{"compound": "monoclinic Zr₃MoC₄", "space_group": "C2/m, no. 12", "system": "uniaxial [001] strain of +3%", "method": "revPBE", "density of states within about 0.2 eV of the Fermi level [states/eV per atom]": 0.360}
{"compound": "monoclinic NiCu₂Al", "space_group": "P2/m, no. 10", "system": "+1% (001) biaxial strain", "method": "GGA-PBE", "density of states within about 0.2 eV of the Fermi level [states/eV per atom]": 0.460, "mean Fermi velocity [10⁵ m/s]": 5.199, "energy relative to the unstrained cell [meV/atom]": 1.685}
{"compound": "tetragonal FePt₂Ni₅", "space_group": "P4/mmm, no. 123", "system": "-0.75% (001) biaxial strain", "method": "GGA-PBEsol", "density of states within about 0.2 eV of the Fermi level [states/eV per atom]": 1.265, "spin polarisation near the Fermi level [%]": -55.43, "largest spin moment on one atom [μB]": 2.864, "energy relative to the unstrained cell [meV/atom]": 1.188, "mean in-plane stress, positive in tension [GPa]": -2.191}
{"compound": "trigonal Ga₃Ni₂", "space_group": "P3̄m1, no. 164", "system": "fixed Al₃Ni₂ cell", "method": "GGA-PBE", "density of states within about 0.2 eV of the Fermi level [states/eV per atom]": 0.284, "Drude plasma energy (mean over directions) [eV]": 5.380, "Drude plasma energy (in the basal plane) [eV]": 5.786, "Drude plasma energy (along c) [eV]": 4.455, "resistivity times mean free path, ρλ (mean over directions) [10⁻¹⁶ Ω m²]": 13.15, "resistivity times mean free path, ρλ (in the basal plane) [10⁻¹⁶ Ω m²]": 11.54}
{"compound": "Ga2LuAlO6", "space_group": "R3", "system": "+2% uniaxial strain along [0001]", "method": "RPBE", "computed band gap [eV]": 3.32}
{"compound": "hexagonal Mg₃ZnS₄", "space_group": "P6̄m2, no. 187", "method": "MACE-MPA-0 (machine-learned potential)", "formation energy [eV/atom]": -1.20}
{"compound": "trigonal CaMg₂Bi₂", "space_group": "P3̄m1, no. 164", "system": "+1% (0001) biaxial strain", "method": "WC", "volume [Å³/atom]": 29.9, "experiment": "unstrained CaMg2Bi2 (P-3m1): volume = 29.76 Å³/atom (diffraction)"}
{"compound": "RbGeBrI2", "space_group": "Cm", "method": "GGA-PBE", "remark": "without LO-TO splitting", "highest zone-center phonon [cm-1]": 187}
{"compound": "cubic perovskite strontium titanium oxide", "system": "+1.6% (001) biaxial strain", "method": "GGA-PBE", "energy relative to the unstrained cell [meV/atom]": 6.168, "mean in-plane stress, positive in tension [GPa]": 5.144}
{"compound": "zinc-blende GaAs", "space_group": "F-43m", "system": "-2.4% biaxial strain in the (001) plane, other dimensions held", "method": "GGA-PBEsol", "electron effective mass [m_e]": 0.03, "experiment": "unstrained GaAs (F-43m): electron mass = 0.068 m_e (Γ valley)"}
{"compound": "tetragonal Rb₃TaO₈", "space_group": "I4̄2m, no. 121", "method": "DFT-LDA", "computed band gap [eV]": 3.38}
{"compound": "cubic Ba₂TiPbO₆", "space_group": "Fm3̄m, no. 225", "method": "LAK", "volume [Å³/atom]": 14.7}